DFT results

BSe [R-3m], start: r²SCAN
functional: G₀W₀@r2SCAN
lowest direct r2SCAN+G0W0 bandgap: 4.35 eV
Eg,dir − Eg (G0W0 on r2SCAN): 1.27 eV

RbLi₂PTe₄ [I4̄2m], start: r²SCAN
functional: G₀W₀@r2SCAN
lowest direct r2SCAN+G0W0 bandgap: 1.50 eV
Eg,dir − Eg (G0W0 on r2SCAN): 0.00 eV

SrY2O4 [Pnma], start: r²SCAN
functional: G₀W₀@r2SCAN
lowest direct r2SCAN+G0W0 bandgap: 6.07 eV
Eg,dir − Eg (G0W0 on r2SCAN): 0.00 eV
observed: band gap = 6.1 eV (vacuum-ultraviolet reflectance)

ZnBe₃Se₄ [P4̄3m], start: r²SCAN
functional: G₀W₀@r2SCAN
lowest direct r2SCAN+G0W0 bandgap: 4.22 eV
Eg,dir − Eg (G0W0 on r2SCAN): 0.00 eV